Compound; Space group; Case; Theory; Remark; Result; observed
MnFe₂Co₄Pt₂; P3m1; -; HSE06; doubtful: the cells may be in different spin or electronic states, so their differences needn't come from the stated change; "mean density of states in a window of roughly ±0.2 eV centred on EF 0.325 states/eV per atom; spin polarisation of the electronic states near the Fermi level -23.56 %; maximum local spin moment 3.667 Bohr magnetons"; -
La2Pt2SiGe3; Amm2; -; PBEsol; -; mean density of states in a window of roughly ±0.2 eV centred on EF 0.363 states/eV per atom; -
Gd₂MnIr₄As₃; P4̄m2; -; r²SCAN; -; "mean density of states in a window of roughly ±0.2 eV centred on EF 0.433 states/eV per atom; spin polarisation of the electronic states near the Fermi level -20.68 %; Hill-averaged shear modulus GH 63.13 GPa; E_Hill 168.5 GPa; single-crystal elastic constant C11 245.9 GPa; single-crystal elastic constant C12 127.4 GPa"; -
C₃Si₇; Cm; -; GFN1-xTB (tight binding); -; mean density of states in a window of roughly ±0.2 eV centred on EF 0.054 states/eV per atom; -
Ir₃Si; I4/mcm; -3% biaxial strain in the (110) plane; r²SCAN; doubtful: the average over energy may be far from the value at the Fermi level itself, and can even change the other way; mean density of states in a window of roughly ±0.2 eV centred on EF 0.568 states/eV per atom; -
W₃VCrN₅; R3m; on the lattice of Nb3VCrN5; r²SCAN; -; mean density of states in a window of roughly ±0.2 eV centred on EF 0.510 states/eV per atom; -
Sr2Pt4AgAs3; P-4m2; -; r²SCAN; doubtful; mean density of states in a window of roughly ±0.2 eV centred on EF 0.419 states/eV per atom; -
GdYIn₂Al₄; P4/mmm; -; r²SCAN+SOC; -; "mean density of states in a window of roughly ±0.2 eV centred on EF 0.363 states/eV per atom; maximum local spin moment 6.819 Bohr magnetons; magnitude of the largest atomic orbital magnetic moment 0.016 Bohr magnetons"; -
Nb₄RhCu; Cmmm; -; PBEsol; -; mean density of states in a window of roughly ±0.2 eV centred on EF 1.003 states/eV per atom; -
Ni₂AuZn; P4/mmm; -; MVS; -; "mean density of states in a window of roughly ±0.2 eV centred on EF 0.835 states/eV per atom; mean Fermi velocity ⟨vF⟩ 2.923 10⁵ m/s; spin polarisation of the electronic states near the Fermi level -73.82 %; maximum local spin moment 0.356 Bohr magnetons"; -
Mo2Co5Rh; Amm2; +1% biaxial strain in the (010) plane; PBEsol; -; "mean density of states in a window of roughly ±0.2 eV centred on EF 0.782 states/eV per atom; spin polarisation of the electronic states near the Fermi level -0.55 %; maximum local spin moment 0.524 Bohr magnetons; strain energy 3.729 meV per atom; mean in-plane stress σ∥ (positive = tensile) 5.251 GPa"; -
PbLaN; P4/nmm; -; r²SCAN; -; mean density of states in a window of roughly ±0.2 eV centred on EF 0.728 states/eV per atom; -
Hf₂MnIr₂NiAl₂; P4̄m2; on the lattice of Ti2MnIr2NiAl2; BLYP; -; mean density of states in a window of roughly ±0.2 eV centred on EF 0.442 states/eV per atom; -
FeSi2; Fm-3m; +1% biaxial strain in the (111) plane; r²SCAN; -; "mean density of states in a window of roughly ±0.2 eV centred on EF 0.844 states/eV per atom; mean Fermi velocity ⟨vF⟩ 4.187 10⁵ m/s; strain energy 1.851 meV per atom; mean in-plane stress σ∥ (positive = tensile) 2.325 GPa"; -
Nb₄Pt₅Pd; P4/mmm; -; PBEsol; -; "mean density of states in a window of roughly ±0.2 eV centred on EF 0.677 states/eV per atom; Hill-averaged shear modulus GH 111.0 GPa; E_Hill 290.1 GPa; single-crystal elastic constant C11 439.9 GPa; single-crystal elastic constant C12 115.1 GPa; single-crystal elastic constant C13 183.9 GPa"; -
Ba₄PtAg; C2/m; -; r²SCAN+rVV10; -; mean density of states in a window of roughly ±0.2 eV centred on EF 0.747 states/eV per atom; -
PuNi₅; P6/mmm; +1% biaxial strain in the (0001) plane; PBEsol+SOC; doubtful; "mean density of states in a window of roughly ±0.2 eV centred on EF 2.578 states/eV per atom; maximum local spin moment 0.267 Bohr magnetons; magnitude of the largest atomic orbital magnetic moment 0.868 Bohr magnetons"; -
LaLi₃Al₂; P6/mmm; -; MS-PBEl; -; mean density of states in a window of roughly ±0.2 eV centred on EF 0.688 states/eV per atom; -
theta-Al2Cu; I4/mcm; -; PBEsol; -; "mean density of states in a window of roughly ±0.2 eV centred on EF 0.343 states/eV per atom; Hill-averaged shear modulus GH 43.43 GPa; E_Hill 115.0 GPa; single-crystal elastic constant C11 182.5 GPa; single-crystal elastic constant C12 77.27 GPa; single-crystal elastic constant C13 66.06 GPa"; shear modulus = 41.4 GPa (4.2 K, ultrasonic pulse-echo), Young's modulus = 105 GPa (body-centred tetragonal)
Nb4V2Mo3; P-3m1; +2% biaxial strain in the (0001) plane, other dimensions held; OFR2; -; mean density of states in a window of roughly ±0.2 eV centred on EF 1.115 states/eV per atom; -
Zr₃IrCoNiAl₃; P6̄; +2.4% biaxial strain in the (0001) plane; PBEsol; -; "mean density of states in a window of roughly ±0.2 eV centred on EF 0.513 states/eV per atom; mean in-plane stress σ∥ (positive = tensile) 2.841 GPa"; -
Ba₂Ag₄CuGe₃; P4̄m2; -; WC; -; mean density of states in a window of roughly ±0.2 eV centred on EF 0.436 states/eV per atom; -
Ge₃Sn; Fm3̄m; -; r²SCAN; -; mean density of states in a window of roughly ±0.2 eV centred on EF 0.570 states/eV per atom; -
NbMoCu₃Al₃; Pmm2; -1.2% uniaxial strain along [001]; HSE06; -; mean density of states in a window of roughly ±0.2 eV centred on EF 0.343 states/eV per atom; -
ZrWS₃Se; Pm; +4.5% uniaxial strain along [001]; LDA; -; mean density of states in a window of roughly ±0.2 eV centred on EF 0.668 states/eV per atom; -
WMo₂Pt₂; I4mm; -; LAK; -; mean density of states in a window of roughly ±0.2 eV centred on EF 0.519 states/eV per atom; -
Y₃RuZn₃Ge₂; P6̄2m; -; PBEsol; -; "mean density of states in a window of roughly ±0.2 eV centred on EF 0.475 states/eV per atom; Hill-averaged shear modulus GH 51.43 GPa; E_Hill 130.5 GPa; single-crystal elastic constant C11 144.7 GPa; single-crystal elastic constant C12 46.73 GPa; single-crystal elastic constant C13 80.61 GPa"; -
Nb₄Mo₃Ir₂; P3̄m1; -; vdW-DF-cx; -; mean density of states in a window of roughly ±0.2 eV centred on EF 0.915 states/eV per atom; -
CdAu₅P; P4/mmm; -; HSE06; -; mean density of states in a window of roughly ±0.2 eV centred on EF 0.285 states/eV per atom; -
WFe2Ni; P4/mmm; -; r²SCAN-L; -; "mean density of states in a window of roughly ±0.2 eV centred on EF 0.553 states/eV per atom; mean Fermi velocity ⟨vF⟩ 3.333 10⁵ m/s; spin polarisation of the electronic states near the Fermi level -65.60 %; maximum local spin moment 1.335 Bohr magnetons"; -
TaNiGa; P6̄2m; -; LDA; -; mean density of states in a window of roughly ±0.2 eV centred on EF 0.486 states/eV per atom; -
Ni₂CuSn; Fm3̄m; +2% uniaxial strain along [110]; PBEsol; -; "mean density of states in a window of roughly ±0.2 eV centred on EF 0.558 states/eV per atom; mean Fermi velocity ⟨vF⟩ 5.959 10⁵ m/s; strain energy 0.506 meV per atom; uniaxial stress (+ tensile, − compressive) 0.518 GPa"; -